r²SCAN run on Fe2Pd9Cu in P4/mmm finished: mean atomic volume = 14 Å3/atom
r2SCAN+rVV10 run on RbPbTbBr6 in P-31c finished: mean atomic volume = 39 Å3/atom
r²SCAN run on Y3Pd3Al8 in Immm finished: mean atomic volume = 19 Å3/atom
r²SCAN run on Na2MnGeS4 in I-4 finished: mean atomic volume = 24 Å3/atom
r2SCAN+rVV10 run on C15H16O2S in P-1 finished: mean atomic volume = 9 Å3/atom
r²SCAN run on Mg2HfRh4Ga in P4/mmm finished: mean atomic volume = 15 Å3/atom
r²SCAN run on LaCo3Si2 in P6/mmm finished: mean atomic volume = 14 Å3/atom
r²SCAN run on Ba2In7Sn in P-4m2 finished: mean atomic volume = 31 Å3/atom
r²SCAN run on Nb3VRu4 in P4/mmm finished: mean atomic volume = 15 Å3/atom
r²SCAN run on Pd5Pt in C2/m finished: mean atomic volume = 15 Å3/atom
r²SCAN run on Ru4ZnAl5 in P4/mmm finished: mean atomic volume = 14 Å3/atom
r2SCAN+rVV10 run on LiCdScBr6 in P-31c finished: mean atomic volume = 27 Å3/atom
r²SCAN run on LiPdInF6 in P42nm finished: mean atomic volume = 13 Å3/atom
r2SCAN+U run on GaAlV2O6 in R3 finished: mean atomic volume = 10 Å3/atom
r2SCAN+rVV10 run on AgBi2SnS5 in Cmc21 finished: mean atomic volume = 24 Å3/atom
r²SCAN run on Yb4Ge3O9F6 in Cmcm finished: mean atomic volume = 13 Å3/atom; vs experiment: volume = 12.70 Å³/atom (diffraction)